Simulation summary

hybrid DFT (HSE06) run on Ga4PAs3 [R3m, no. 160], cell parameters taken from In4PAs3 finished: calculated energy gap = 0.00 eV; vs measured: Ga4PAs3 (alloy, F-43m): band gap 1.72 eV (film, photoluminescence)
DFT (PBEsol) run on SrCl2 [Pnnm, no. 58] finished: mean long-wavelength refractive index = 1.628; vs measured: SrCl2 (Fm-3m): refractive index 1.6
hybrid DFT (HSE06) run on cubic perovskite BaRuO3 (remark: doubtful) finished: net spin moment = 0.40 μB per atom; vs measured: saturation moment per atom 0.16 μB (3C cubic perovskite)
DFT (r2SCAN) run on PbSiCS, free-standing 2D crystal finished: calculated minimum direct band gap = 0.866 eV
DFT (r2SCAN) run on epsilon-HfH2 [I4/mmm, no. 139] finished: average DOS within approximately ±0.2 eV of the Fermi level = 0.165 states/eV per atom, Fermi-surface average of v_F = 5.219 10⁵ m/s
HSE06@PBE run on GaAlO3 [R3c, no. 161], uniaxial strain ε = -2% along [0001] finished: calculated minimum direct band gap = 5.380 eV; vs measured: GaAlO3 (alloy, R-3c): band gap 6.45 eV (film, XPS energy-loss onset)
DFT (PBEsol) run on CdZnSnGeO6 [R3, no. 146] finished: V/N = 11.4 Å³/atom
MACE-MPA-0 (machine-learned potential) run on InGaTe2 [I222], +1.6% biaxial strain in the (001) plane, other dimensions held finished: E_strain = 3.143 meV/atom, mean in-plane normal stress in the tension-positive convention = 0.975 GPa
PW91 run on GaAlNAs [P3m1, no. 156], cell parameters taken from GaAlNP finished: calculated energy gap = 0.00 eV
HSE06@PBE run on Ca3SSe2 [P-6m2, no. 187] finished: calculated minimum direct band gap = 3.822 eV
DFT (PBE) run on hcp Al [P63/mmc, no. 194], biaxially strained by -1% in the (0001) plane finished: V/N = 16.4 Å³/atom; vs measured: unstrained Al (Fm-3m): volume 16.41 Å³/atom (diffraction)
DFT (r2SCAN) run on OsO3 [Pm-3m, no. 221] finished: Fermi-surface average of v_F = 7.413 10⁵ m/s, G_Hill = 127.2 GPa, Young's modulus (Voigt–Reuss–Hill average) = 327.7 GPa, single-crystal elastic constant C11 = 620.3 GPa, single-crystal elastic constant C12 = 75.51 GPa, single-crystal elastic constant C44 = 72.16 GPa
DFT (PBEsol) run on Hf2WMo3N6 [P3m1], at 4.5 GPa finished: average DOS within approximately ±0.4 eV of the Fermi level = 0.381 states/eV per atom
DFT (PBE) run on MnP4 [I4/mmm], started as Immm (remark: not the ground state) finished: calculated energy gap = 0.00 eV; vs measured: MnP4 (monoclinic 8-layer (8L), C2/c): band gap 0.28 eV (single crystal, thermal gap, twice the resistivity activation energy, resistivity vs temperature)
DFT (PBE) run on CdBe3S2Se2 [P3m1, no. 156], under 8 GPa pressure finished: bulk elastic modulus = 99 GPa
GLLB-SC run on ScAl3N4 [Pm-3m], +2% uniaxial strain along [110] finished: calculated minimum direct band gap = 4.005 eV